{"compound": "Hf₃Se(110) surface", "space_group": "Cmcm", "system": "film 10.1 angstroms in thickness", "method": "r2SCAN", "work function [eV]": 3.59}
{"compound": "Ba₂CaO₆W", "space_group": "C2/m", "expt.": "Ba2CaO6W (I4/m): band gap 3.6 eV (powder, diffuse reflectance)", "method": "HSE06", "computed minimum vertical band gap [eV]": 4.329}